First-principles data

[PBE] monoclinic Mg3Co11As6P [#6]: largest local spin magnetic moment μ_spin = 0.270 μB
[PBE+U] tetragonal Cu2FeF6 [#136]: largest local spin magnetic moment μ_spin = 4.360 μB
[r²SCAN] rhombohedral MnZnO3 [#155], (0001) biaxial strain, ε = -3%: largest local spin magnetic moment μ_spin = 2.396 μB
[PBE+D3(BJ)] monoclinic CrI2 [#4]: largest local spin magnetic moment μ_spin = 3.385 μB; vs measured: CrI2 (Cmc21): ordered moment = 2.95 μB (for Cr, 8 K, time-of-flight neutron powder diffraction)
[r²SCAN] tetragonal PbV2F8 [#139]: largest local spin magnetic moment μ_spin = 1.900 μB
[PBE+U] monoclinic ReCrO3F2 [#11]: largest local spin magnetic moment μ_spin = 3.680 μB
[PBEsol] NiAs-type MnSe [P63/mmc], +1% biaxial strain in the (0001) plane: largest local spin magnetic moment μ_spin = 3.843 μB, elastic strain energy = 1.037 meV/atom, half-trace of the in-plane stress tensor (compression negative) = 0.958 GPa
[r²SCAN] monoclinic Li3Co4NbO8 [#12]: largest local spin magnetic moment μ_spin = 2.650 μB
[LDA] rhombohedral Li8VO6 [#148]: largest local spin magnetic moment μ_spin = 0.887 μB
[PBE+U] rhombohedral VAlO3 [#148]: largest local spin magnetic moment μ_spin = 1.899 μB
[r²SCAN] orthorhombic Ba2YMn3O7 [#47]: largest local spin magnetic moment μ_spin = 4.180 μB
[PBE+U] monoclinic Sr2GdAs6 [#14]: largest local spin magnetic moment μ_spin = 6.990 μB